MgAl2O4 (I41/amd), W substituting for Mg, 1 in 4
functional: DFT (PBEsol)
substitution energy E_sub: 9.5 eV

PdCuAl2 (P4/mmm), neutral Cu-on-Pd antisite, 32-atom cell, from the pure elements
functional: DFT (PBEsol)
formation enthalpy: 1.5 eV

PbCdBr2I2 (C2/m), sheet, 1 layer
functional: HSE06+D3(BJ)
CBM depth below vacuum: 3.4 eV

ScHf5N6 (C2/m, no. 12), S_N (site 1 of 2), 1 in 18
functional: OFR2
remark: doubtful: it includes the strain energy of another functional's geometry
substitution energy E_sub: 3.0 eV

SrInB2O6 (R-3, no. 148), O_i^0, 40-atom cell, from the pure elements
functional: DFT (PBEsol)
formation enthalpy: 1.2 eV

HPbOI, sheet
functional: DFT (PBEsol)
E_vac − E_VBM: 5.7 eV

Ti5MnPt6 (Immm, no. 71)
functional: r2SCAN meta-GGA
mean atomic volume: 15 Å3/atom

HfTi4Mo3Si8 (Pmm2, no. 25), Ge_Si (site 2 of 4), 1 in 16
functional: r2SCAN meta-GGA
remark: doubtful: it includes the strain energy of another functional's geometry
substitution energy E_sub: 0.1 eV

Ni3Sb (Pm-3n, no. 223), Bi_Sb, 1 in 8
functional: HSE06 hybrid DFT
density of states N(E) averaged over approximately EF ± 0.4 eV: 0.580 states/eV per atom

PtAu4Ag (Cmc2_1, no. 36), (110) surface, 8.4 Å film
functional: rMS-RPBEl
remark: doubtful: it includes the strain energy of another functional's geometry
surface energy: 1.0 J/m^2

Y4Ag2ZnAl (R-3m, no. 166)
functional: PET-OMat-S (machine-learned potential)
lowest q = 0 optical phonon frequency ν_opt (minus sign if imaginary): 54.03 cm-1

Ni5Ge (Cmme, no. 67), (110) surface, 8.1 Å film
functional: r2SCAN meta-GGA
vacuum work function: 4.9 eV

Cd4ZnSSe4 (R3m, no. 160), (11-20) surface, 8.4 Å film
functional: HSE06 hybrid DFT
surface energy: 0.3 J/m^2

CoOsF6 (R-3), (11-20) surface, 7.8 Å film
functional: r2SCAN meta-GGA
CBM depth below vacuum: 6.3 eV

ZrCd (P4/nmm, no. 129), (110) surface, 8.7 Å film
functional: r2SCAN meta-GGA
vacuum work function: 3.7 eV

FeNiAs (P31m, no. 157), H_i^0, 27-atom cell, from the pure elements
functional: HSE06 hybrid DFT
remark: not the ground state; doubtful: it includes the strain energy of another functional's geometry
formation enthalpy: 1.4 eV

AgBC4N4 (P-43m), Cr substituting for Ag, 1 in 4
functional: r2SCAN meta-GGA
total magnetic moment per cell: 5 μ_B

SrCa2Ga2 (P4/mbm), (101) surface, 7.7 Å film
functional: BLYP
remark: doubtful
density of states N(E) averaged over approximately EF ± 0.2 eV: 0.672 states/eV per atom

L12 Fe3Ga
functional: DFT (PBEsol)
density of states N(E) averaged over approximately EF ± 0.4 eV: 0.691 states/eV per atom
electron spin polarization in an energy window around EF: -12.26 %
maximum local spin moment: 2.342 μ_B
experiment: Fe3Ga (Fm-3m): ordered moment = 2.5 μB (for Fe)

Ni, (110) surface, 3.7 Å film
functional: DFT (PBEsol)
surface energy: 2.7 J/m^2
experiment: Ni (Fm-3m): mean surface energy = 1.86 J/m²

MgIn2 (I4/mmm, no. 139), Ag_Mg, 1 in 9
functional: DFT (PBEsol)
length of lattice vector a: 3.270 Å
c-axis lattice parameter: 13.07 Å
mean dopant-site bond length (CN = 12): 3.136 Å
relative change in volume per atom: -1.234 %

Hf2PtS3Se3, 2D sheet
functional: optB86b-vdW
E_vac − E_VBM: 5.8 eV

HgZnSeTe (P1, no. 1)
functional: HSE06 hybrid DFT
calculated largest eigenvalue gap in the neighborhood of the Fermi level: 0.821 eV
calculated energy gap between occupied and unoccupied states: 0.821 eV

Li8Be4Sn3Ge (P-43m, no. 215)
functional: r2SCAN meta-GGA
remark: doubtful: the gap is so narrow that the bands may be inverted
hole conductivity effective mass (directional harmonic mean): 0.091 m₀